First-principles data

When unstrained BP (zinc blende, F-43m) is measured, the highest zone-centre phonon is 794 cm⁻¹ (300 K, Raman scattering). Within GFN1-xTB (tight binding), zinc-blende boron monophosphide (+1.5% shear strain between [110] and [001]) (remark: without LO-TO splitting) is found to have a top zone-centre optical mode of 791 cm-1.
Within DFT (PBEsol), As1 Ga7 Sb6 (R3m, No. 160) is found to have a calculated E_gap of 0.00 eV.
Within DFT (PBEsol), Ge2N2O (Cmc21) is found to have a static ε_r of 7.6.
Cu3In3SiSe8 (P-4) was studied in r2SCAN meta-GGA, where its ΔH_f equals -0.54 eV atom⁻¹.
Ba5 O1 Sb2 Te1 (P4/mmm, No. 123) was studied in DFT-LDA, where its calculated E_gap equals 0.36 eV.
Within DFT (PBEsol), LaCuGe2 (R-3m) is found to have a calculated E_gap of 0.00 eV.
Measurements on SnSe2 (P-3m1) find a volume of 25.74 Å³/atom (diffraction). 1T-stannic selenide was studied in r²SCAN+D3(BJ), where its mean atomic volume equals 26.3 Å³ per atom.
Al7 Cu1 (Cmmm, No. 65) was studied in r2SCAN meta-GGA, where its ρ(300 K) equals 5.2 uOhm cm.
Mo2 V3 (R-3m, No. 166) (at 6 GPa) was studied in SCAN, where its DOS within ~0.2 eV of E_F equals 0.774 states/eV per atom.
Within DFT (PBEsol), Cd1 O5 Pb1 Zr1 (P-1, No. 2) is found to have an average electron effective mass of 0.32 m₀.
Within DFT (PBEsol), Bi4 Pd3 Pt1 Sc4 (P-43m, No. 215) is found to have a polycrystalline longitudinal sound velocity of 4.043 km s⁻¹, an isotropic aggregate V_S of 2.101 km s⁻¹ and a θ_D^el of 249.3 K.
Within r2SCAN meta-GGA, Ag1 Al2 Zn3 (Pm, No. 6) (remark: doubtful: it relaxed to a cell whose proportions differ from the given one's by over 8%) is found to have a mean atomic volume of 15.7 Å³ per atom.
Within HSE06 hybrid DFT, Mg1 Sc2 Ti1 (P4/mmm, No. 123) is found to have a mean atomic volume of 22.2 Å³ per atom.
Within HSEsol, ordered Mg₀.₅Cd₀.₅SnPAs (P1, No. 1) (-1.5% uniaxial strain along [100]) is found to have a calculated minimum vertical band gap of 1.294 eV, a strain energy per atom of 0.917 meV/atom and a σ (uniaxial, tension positive) of -0.742 GPa.
Within DFT (PBEsol), Rh6 V1 W1 (P-6m2, No. 187) (remark: without LO-TO splitting) is found to have a top zone-centre optical mode of 264 cm-1.
Experimentally, ZnAg2SiS4 (Pc) has an optical gap of 3.28 eV (at an unstated temperature, by diffuse reflectance spectroscopy). Within B3LYP, ZnAg2SiS4 (Pmn21) is found to have a calculated minimum vertical band gap of 2.872 eV.
Within r²SCAN+rVV10, Mg2Cd3SeTe4 (R3m) (+2.4% biaxial strain in the (10-10) plane) is found to have a strain energy per atom of 7.041 meV/atom and an average in-plane normal stress (+ tensile, − compressive) of 1.431 GPa.
Within HSE06 hybrid DFT, C1 Sn1 Ti3 (Pm-3m, No. 221) is found to have a mean atomic volume of 14.9 Å³ per atom.
Within HSE06 hybrid DFT, Ge1 Mg3 Pt3 (R-3m, No. 166) (remark: without LO-TO splitting) is found to have a top zone-centre optical mode of 349 cm-1.
Within DD-r²SCANH, Cd2 Mg1 S3 (I-4m2, No. 119) (+1% uniaxial strain along [001]) is found to have a calculated minimum vertical band gap of 3.282 eV.
gallium orthovanadate (F-43m, No. 216) was studied in DFT (PBEsol), where its ν_VRH equals 0.408, its polycrystalline longitudinal sound velocity equals 7.209 km s⁻¹, its isotropic aggregate V_S equals 2.836 km s⁻¹ and its θ_D^el equals 340.0 K.
Within rVV10, Cl2 Ga1 O2 Tl1 (C2/c, No. 15) is found to have a ΔH_f of -1.21 eV atom⁻¹.
C2 Si1 Ti1 (R3m, No. 160) was studied in DFT (PBEsol), where its lowest optical-branch frequency at the BZ center (negative for an imaginary mode) equals 164.7 cm-1, its mean electronic dielectric constant ε_∞ equals 13.29, its Tr(κ_L)/3 at room temperature equals 107.1 W/m·K, its lattice contribution to the thermal conductivity normal to the c axis at room temperature equals 130.4 W/m·K, its lattice thermal conductivity κ_L along c at room temperature equals 60.46 W/m·K and its orientation-averaged phonon thermal conductivity at room temperature for isotopically pure material equals 118.7 W/m·K.
Hf2Ti2CN (Pm) was studied in r²SCAN+D3(BJ), where its ΔH_f equals -1.08 eV atom⁻¹.